Computed values

Crystal  Symmetry  Case  lab value  Theory  Remark  Result
MgPb2Se3  P-3m1  neutral Pb-on-Se antisite (site 4 of 4), 48-atom cell, from the pure elements  -  r²SCAN  -  defect formation energy 4.06 eV
Cd3SeTe2  Cc  substitutional I on the Se site, 1 of 6 replaced  -  HSE06  -  calculated largest gap near EF 1.345 eV; calculated E_gap (HOMO-LUMO) 0.000 eV
SrLi4As2(11-20) surface  R-3m  film thickness 8.7 Å  -  HSE06  -  surface energy γ 0.78 J/m2
BiGa3  P4mm  -  -  HSE03  -  DOS near EF (about ±0.4 eV) 0.424 states/eV per atom
Bi2Sn3PdSr3  -  (10-10) slab, ~14 Å thick, indexed on the ordered crystal's axes, outermost Sr replaced by Ba  -  HSE06  -  calculated band gap Eg 0.00 eV
SnCuRhMg(110) surface  F-43m  film thickness 6.7 Å  -  vdW-DF-cx  -  WF 4.09 eV
melilite CoSr2Ge2O7  -  neutral Co-on-Sr antisite defect, 48-site supercell  -  PBEsol+DMFT  -  largest long-lived d-shell local moment in the paramagnetic state 2.930 Bohr magnetons; largest unscreened (instantaneous) d-shell local moment 2.944 Bohr magnetons
LiH2OCl  Pmma  substitutional S on the Cl site, 1 of 8 replaced  -  HSE06  -  a 5.852 Å; b-axis lattice constant 3.905 Å; unit-cell edge length c 5.020 Å; mean dopant-site bond length (CN = 2) 2.167 Å; volumetric strain based on volume per atom 0.707 %
PbHgEu(10-10) surface  P6_3mc  film thickness 12.9 Å  -  r²SCAN  -  WF 4.21 eV
Al3In3P5Sb  Cm  neutral Li at an interstitial site, 36-site supercell  -  r²SCAN  -  maximum host-atom displacement 0.209 Å
ZnPt3Ba2Si4  P-4m2  neutral native Si interstitial, 30-atom supercell, referenced to the pure elements  -  r²SCAN  doubtful  defect formation energy 1.26 eV
ordered PdAu6Al0.5In0.5  Cmmm  -  -  LDA  -  DOS near EF (about ±0.4 eV) 0.325 states/eV per atom
HfP2O6F2  P-3m1  two-dimensional structure, layer count 1  -  rVV10  -  electron affinity (EA) 3.28 eV
Ba2F2BrI  P4mm  neutral Br vacancy, 24-site supercell  -  r²SCAN  -  total magnetization of the cell 1 Bohr magnetons; largest single-site spin moment (m_max) 0.021 Bohr magnetons
L12 Pt3Ag  Pm-3m  -  -  HISS  -  DOS near EF (about ±0.4 eV) 0.578 states/eV per atom
Al4CoRh3  P4/mmm  -  -  SCAN  -  DOS near EF (about ±0.4 eV) 0.251 states/eV per atom; degree of spin polarisation around EF 25.44 %; largest single-site spin moment (m_max) 0.754 Bohr magnetons
Ga3IrZrHf  R3m  -  -  r²SCAN  -  volume per atom 16.6 Å³ per atom
Rh2Sb  Pnma  -  volume 15.89 Å³/atom (diffraction)  r²SCAN  -  volume per atom 16.1 Å³ per atom
CdI2-type SiS2  -  substitutional Nb on the Si site, 1 of 9 replaced  -  optPBE-vdW  -  substitution energy E_sub -0.48 eV
Pt2MnSe6  -  substitutional As on the Se site (next to 1 Mn and 2 Pt) in a sheet, 1 of 18 replaced  -  r²SCAN  -  a 3.675 Å; b-axis lattice constant 18.67 Å; height difference Δz between the highest and lowest atoms 2.842 Å; mean dopant-site bond length (CN = 3) 2.507 Å; relative change in area per atom -1.169 %
CsCl-type AlCo  -  substitutional Cu on the Co site, 1 of 16 replaced  -  optB88-vdW  -  DOS near EF (about ±0.4 eV) 0.511 states/eV per atom
Ti3Hf3Ge2Si(10-10) surface  P-62m  film thickness 18.1 Å  -  r²SCAN  -  WF 3.76 eV
Mn3Ga  P63/mmc  (10-10) surface, 13.2 Å film  -  GGA-PBEsol  not the ground state; doubtful  WF 4.68 eV
ScPdSn  P-62c  -  -  vdW-DF3-opt2  doubtful  DOS near EF (about ±0.4 eV) 0.431 states/eV per atom
Nb2Ta2CN3  P-3m1  substitutional O on the N site (next to 6 Ta), 16.7% O-doped  -  r²SCAN  -  DOS near EF (about ±0.4 eV) 0.374 states/eV per atom
ordered Hf0.5Zr0.5AuGe2  P4mm  -  -  rev-vdW-DF2  -  DOS near EF (about ±0.4 eV) 0.440 states/eV per atom
Zn6Ni5Ir(010) surface  Cmmm  film thickness 6.1 Å  -  r²SCAN  -  surface energy γ 1.82 J/m2
Pt5Pd4  Immm  -  -  PET-MAD-S 1.6 (machine-learned potential)  -  volume per atom 15.2 Å³ per atom
Sn2GeSeTe2  P3m1  substitutional P on the Se site (next to 6 Sn), 1 of 6 replaced  -  r²SCAN  -  a 4.279 Å; unit-cell edge length c 21.85 Å; mean dopant-site bond length (CN = 6) 2.874 Å; volumetric strain based on volume per atom -2.685 %
RuNi2Al3  P-3m1  neutral Ni vacancy, 36-atom cell  -  r²SCAN  -  mean radial displacement of the defect's first coordination shell (positive outward) -0.082 Å; maximum host-atom displacement 0.132 Å
In3Sc2Ca  P4/mmm  -  -  BEEF-vdW  -  DOS near EF (about ±0.4 eV) 0.728 states/eV per atom
W2S3Te  P2/m  -  -  r2SCAN+D3(BJ)  -  E_f -0.73 eV atom⁻¹